First-principles data

Task: estimate the r2SCAN result for Zn substituting for Hg in Hg2As3Br [C2/c] (1 in 12).
Answer: computed largest energy gap near the Fermi level 1.182 eV and computed energy gap between occupied and unoccupied states 1.182 eV

Q: What does B3PW91 give for substitutional Ta on the As site (Ta_As) (6-fold site) in α-As2Te3 [No. 12] (on 1 of 12 sublattice sites) (remark: doubtful)?
A: The computed largest energy gap near the Fermi level is 0.763 eV and the computed energy gap between occupied and unoccupied states is 0.763 eV.
When undoped As2Te3 (monoclinic, C2/m) is measured, the band gap is 1.0 eV (0 K).

Q: What does HSE06 give for a neutral Zn-on-Te antisite (next to 3 Mg and 1 Zn) in MgZn2SeTe2 [P3m1] (24-atom cell)?
A: The computed largest energy gap near the Fermi level is 0.762 eV and the computed energy gap between occupied and unoccupied states is 0.438 eV.

Q: What does HSE06 give for substitutional Ir on the Zr site (Ir_Zr) in Ruddlesden-Popper Ba2ZrO4 [No. 139] (on 1 of 5 sublattice sites)?
A: The computed largest energy gap near the Fermi level is 1.989 eV, the computed energy gap between occupied and unoccupied states is 1.638 eV, the net μ_spin per cell is 1 μB and the largest atomic spin magnetic moment is 0.684 μB.

Task: estimate the HSE06 result for Ni3V2O8 [Cmce].
Answer: computed largest energy gap near the Fermi level 3.453 eV, computed energy gap between occupied and unoccupied states 3.453 eV and largest atomic spin magnetic moment 1.702 μB
Experiment gives it a band gap of 2.29 eV (Kagome staircase, single crystal, 300 K, optical absorption) and an ordered moment of 2.28 μB (single crystal, for Ni, 0.1 K, single-crystal neutron diffraction).

Q: What does GW (G0W0@PBEsol) give for a neutral Se-on-Te antisite (Se_Te) (site 1 of 2) in ordered GeSe0.25Te0.75 [No. 8] (supercell of 24 atoms)?
A: The computed largest energy gap near the Fermi level is 0.405 eV and the computed energy gap between occupied and unoccupied states is 0.405 eV.

Q: What does LDA give for Ga8TeSe5S2 [Pm]?
A: The computed largest energy gap near the Fermi level is 0.811 eV and the computed energy gap between occupied and unoccupied states is 0.811 eV.

Q: What does HSEsol give for substitutional Be on the Cd site (Be_Cd) in chalcopyrite CdSiAs2 (on 1 of 8 sublattice sites)?
A: The computed largest energy gap near the Fermi level is 1.565 eV and the computed energy gap between occupied and unoccupied states is 1.565 eV.
Experimentally, undoped CdSiAs2 (I-42d) has a band gap of 1.6 eV.

Task: estimate the DD-r²SCANH result for Fr2AsP2 [Fmmm].
Answer: computed largest energy gap near the Fermi level 1.781 eV and computed energy gap between occupied and unoccupied states 1.781 eV

Task: estimate the HSE12s result for a neutral interstitial O atom (O_i) in Tl2SeI4 [No. 139] (supercell of 28 atoms).
Answer: computed largest energy gap near the Fermi level 1.754 eV and computed energy gap between occupied and unoccupied states 1.754 eV

Q: What does HSE06 give for substitutional Bi on the Te site (Bi_Te) (site 2 of 3) in ordered CdSe0.25Te0.75 [No. 7] (on 1 of 12 sublattice sites) (remark: doubtful)?
A: The computed largest energy gap near the Fermi level is 0.385 eV, the net μ_spin per cell is 1 μB and the largest atomic spin magnetic moment is 0.307 μB.

Q: What does WC give for substitutional Se on the O site (Se_O) (site 3 of 4) in LiHZnCO4 [No. 31] (on 1 of 16 sublattice sites)?
A: The computed largest energy gap near the Fermi level is 2.959 eV and the computed energy gap between occupied and unoccupied states is 2.959 eV.